Simulation summary

Formula & Space group & System & observed & Functional & Volume [Å³/atom] \\
\hline
NbW$_{2}$MoSe$_{8}$ & Pmm2 & -3% uniaxial deformation along [001] & - & GFN1-xTB (tight binding) & 18 \\
Mg$_{4}$SnSiO$_{8}$ & P2/m & P = 6 GPa & - & SevenNet-0 (machine-learned potential) & 10 \\
silver subfluoride (Ag$_{2}$F) & P$\bar{3}$m1 & - & volume = 14.56 Å³/atom (diffraction) & DFT-LDA & 14 \\
SiGe & P3m1 & P = 1 GPa & - & Tersoff (force field) & 21 \\
Ga8As5Sb3 & Cm & +1% uniaxial strain along [001] & - & PET-OMAD-S (machine-learned potential) & 25 \\
FePtPdNi & Pmmm & ε$_{biax}$ = -0.75% in the (010) plane & - & DFT (PBEsol) & 13 \\
Ti$_{4}$Fe$_{2}$CN & P$\bar{3}$m1 & - & - & DFT (PBEsol) & 12 \\
Ga$_{4}$C & P$\bar{4}$3m & P = 6 GPa & - & DFT-LDA & 14 \\
bismuth antimonate & Cmmm & - & BiSbO4 (C2/c): volume = 12.86 Å³/atom (293 K, diffraction) & PET-MAD-S 1.6 (machine-learned potential) & 14 \\
TaNb$_{5}$C$_{2}$N$_{4}$ & C2/m & ε$_{biax}$ = -0.8% in the (010) plane & - & DFT (PBE) & 11 \\
Sn$_{2}$FeNbO$_{6}$ & Pmm2 & - & - & DFT (PBE) & 14 \\
L12 TiCo$_{3}$ & Pm$\bar{3}$m & - & volume = 11.80 Å³/atom (diffraction) & SevenNet-0 (machine-learned potential) & 12 \\
CdHgPBr & Pmm2 & - & - & vdW-DF-cx & 29 \\
delta-molybdenum mononitride & P6$_{3}$mc & -1% uniaxial deformation along [0001] & unstrained MoN (P63mc): volume = 10.01 Å³/atom (diffraction) & r2SCAN+D3(BJ)-ATM & 10 \\
Ga4SbAs3 & I-42m & - & - & DFT (PBE) & 25 \\
Janus SnSSe & - & ε$_{biax}$ = +0.8% in the (0001) plane & - & PET-OMat-S+D3(BJ) (machine-learned potential) & 24 \\
In$_{2}$PSb & P$\bar{4}$m2 & P$\bar{4}$m2-ordered, unlike-pair fraction 50% & - & DFT (PBE) & 31 \\
TaRuAlCo & Pmmm & - & - & DFT-LDA & 13 \\
gallium monoarsenide & - & ε$_{biax}$ = +1.5% in the (001) plane & unstrained GaAs (F-43m): volume = 22.59 Å³/atom (diffraction) & DFT (PBEsol) & 23 \\
Pb$_{2}$ZrNbO$_{6}$ & P4/mmm & - & - & DFT (PBEsol) & 14 \\
cubic sodium metatantalate & Pm$\bar{3}$m & - & volume = 12.15 Å³/atom (diffraction) & PW91 & 13 \\
Mo$_{2}$SSe$_{3}$ & Imm2 & ε$_{biax}$ = +2% in the (010) plane & - & DFT-LDA & 20 \\
PbSnTe$_{2}$ & R$\bar{3}$m & - & - & DFT (PBEsol) & 32 \\
In$_{2}$PAs & P3m1 & P3m1-ordered, unlike-pair fraction 12% & - & GFN1-xTB (tight binding) & 27 \\
Na2HCl & R-3m & +3% biaxial strain in the (0001) plane & - & PET-MAD-S 1.6 (machine-learned potential) & 19 \\
zirconium(IV) oxide & Pca2$_{1}$ & ε$_{biax}$ = -3% in the (001) plane & unstrained ZrO2 (Pca21): volume = 11.28 Å³/atom (diffraction) & DFT (PBEsol) & 11 \\
RuPC & Pmm2 & - & - & MACE-MPA-0 (machine-learned potential) & 11 \\
SnSi$_{3}$C$_{2}$Ge$_{2}$ & Cm & - & - & DFT (PBE) & 16 \\
Pb$_{3}$Ti$_{2}$SnO$_{9}$ & Pm & - & - & DFT (PBE) & 15 \\
VSnS2Se2 & P3m1 & +2.25% biaxial strain in the (0001) plane & - & PBE+D3(BJ) & 22 \\
Te3MoO12 & P4/m & - & - & DFT (PBE) & 13 \\
CsTi$_{2}$P$_{2}$ & I4/mmm & - & - & MACE-MPA-0 (machine-learned potential) & 26 \\